Computed values

Calculations on the C14 CaMg₂ (10-10) surface (5.4 Å film) with DFT-PBEsol yield a work function φ of 3.03 eV. Calculations on the RbMnSb (100) surface (P4/nmm, #129) (9.2 Å film) with DFT-PBEsol (remark: not the ground state) yield a work function φ of 2.55 eV. With DFT-PBE, we obtain for a (100) film of Ni2GeSi (about 9 Å thick, with V for the outermost Ge) a work function φ of 4.24 eV. With DFT-PBEsol, we obtain for the CaZn₂Ge₂ (100) surface (P4/nmm, #129) (4.2 Å film) a work function φ of 4.05 eV. Calculations on a (110) film of iron rhodium (about 10 Å thick) with DFT (LDA) yield a work function φ of 4.98 eV. Calculations on the LaAu (010) surface (Cmcm, #63) (17.0 Å film) with DFT-PBEsol yield a work function φ of 2.73 eV. Calculations on the (001) surface of Pt2GeSi (P21) (16.3 Å film) with DFT-PBEsol yield a work function φ of 4.78 eV. Calculations on the TiNbSi₄ (110) surface (F222, #22) (4.1 Å film) with DFT-PBEsol yield a work function φ of 4.20 eV. With DFT-r2SCAN, we obtain for the (11-20) surface of θ-TaN (P-6m2) (8.8 Å film) a work function φ of 4.58 eV. In experiments on TaN (phase not stated), the work function is 4.3 eV (film, approximate, gate metal). With DFT-PBE, we obtain for the GaAl₅ (100) surface (C2/m, #12) (12.1 Å film) a work function φ of 4.42 eV. With revPBE, we obtain for the (11-20) surface of CuFeOSe (P3m1) (7.0 Å film) (remark: not the ground state) a work function φ of 4.85 eV. With DFT-PBE, we obtain for the ZrBrCl (100) surface (P4/nmm, #129) (4.6 Å film) a work function φ of 3.87 eV. Calculations on the (010) surface of AgGaSeTe (Cm) (7.9 Å film) with DFT (LDA) (remark: doubtful: the cells may differ in a second way, such as a distortion that only some of them made, so their differences needn't come from the stated change) yield a work function φ of 4.57 eV. Calculations on the tungsten digermanide (110) surface (I4/mmm, #139) (11.7 Å film) with DFT (LDA) yield a work function φ of 4.64 eV. With DFT-PBE, we obtain for the MnP-type nickel monosilicide (100) surface (Pnma, #62) (10.3 Å film) a work function φ of 4.84 eV. Measurements on NiSi (Pnma) find a work function of 4.82 eV. With DFT-PBEsol, we obtain for a (111) film of MnPt₃ (about 9 Å thick, with Nb for the outermost Mn) a work function φ of 5.47 eV. Calculations on the Fe₄Ni (100) surface (C2/m, #12) (5.7 Å film) with DFT-PBE yield a work function φ of 3.74 eV. With HSE03, we obtain for a sheet of graphite (C) (P63/mmc) (1 layer) (remark: doubtful) a work function φ of 4.30 eV. In experiments on C (graphene, P63/mmc), the work function is 4.5 eV (monolayer, UPS). With DFT (LDA), we obtain for a (10-10) film of AuCuSb2 (about 11 Å thick, with Ag for the outermost Sb) a work function φ of 4.89 eV. Calculations on the ordered Hf₀.₅Zr₀.₅N (11-20) surface (P-6m2, #187) (7.9 Å film) with DFT-PBEsol yield a work function φ of 3.87 eV. Calculations on the (110) surface of TiMoN (I41md) (7.4 Å film) with DFT-PBE yield a work function φ of 3.48 eV. Calculations on the Fe₂Co (100) surface (Fmmm, #69) (4.3 Å film) with DFT-PBE yield a work function φ of 3.83 eV. With DFT-r2SCAN, we obtain for the (010) surface of TiIrSi2 (P21/m) (8.0 Å film) a work function φ of 4.86 eV. With DFT-PBEsol, we obtain for the (10-11) surface of Fe4Co (R-3m) (4.2 Å film) (remark: doubtful) a work function φ of 5.14 eV. Calculations on the (100) surface of ZrGeTe (P4/nmm) (3.8 Å film) with DFT-PBE yield a work function φ of 4.41 eV. With DFT-PBE, we obtain for the ordered Ta₀.₅Nb₀.₅WSi₄ (010) surface (Cmm2, #35) (12.0 Å film) a work function φ of 4.39 eV. Calculations on the (100) surface of InAl3As4 (I4/mmm) (5.4 Å film) with DFT (LDA) yield a work function φ of 5.05 eV. Calculations on the Sr₃CrN₃ (0001) surface (P6₃/m, #176) (7.9 Å film) with DFT-PBE (remark: doubtful) yield a work function φ of 2.61 eV. With DFT-PBE, we obtain for the Sr₂AgO₄ (001) surface (I4/mmm, #139) (18.7 Å film) a work function φ of 4.10 eV. With DFT-PBEsol, we obtain for the ordered Al₀.₅In₀.₂₅Ga₀.₂₅Te₀.₇₅Se₀.₂₅ (010) surface (Immm, #71) (8.8 Å film) a work function φ of 4.34 eV. With DFT-PBEsol, we obtain for the SrNi₂Ge₂ (101) surface (I4/mmm, #139) (7.7 Å film) a work function φ of 4.30 eV. Calculations on the AgCuAl₂ (110) surface (P4mm, #99) (6.0 Å film) with DFT-PBEsol yield a work function φ of 4.43 eV.